First-principles data

When NaMg2InTe4 (I-42m) is calculated with r2SCAN+rVV10, the calculated band gap is 2.33 eV.

We ran DFT-HSE06 on YSn2O3Cl (P4/nmm) and found that its calculated band gap is 1.43 eV.

When CuMgBeAlS4 (Pc) is calculated with DFT-HSE06, the calculated band gap is 4.12 eV.

When Th3Pd2Ge4 (C2/m) is calculated with DFT-r2SCAN, the calculated band gap is 0.00 eV.

We ran DFT-HSE06 on AuHf2(PO4)3 (C2) and found that its calculated band gap is 4.81 eV.

When ordered In0.5Al0.5P (Pmc2_1) is calculated with DFT-HSE06, the calculated band gap is 2.19 eV. When In0.5Al0.5P (alloy, F-43m) is measured, the smallest direct gap is 2.69 eV (film, 5 K).

We ran DFT-HSE06 on ordered Na0.75Li0.25CO2 (P-1) and found that its calculated band gap is 4.86 eV.

We ran DFT-HSE06 on half-Heusler lithium magnesium nitride and found that its calculated band gap is 3.54 eV. Measurements on LiMgN (alloy, Fm-3m) find a band gap of 3.3 eV.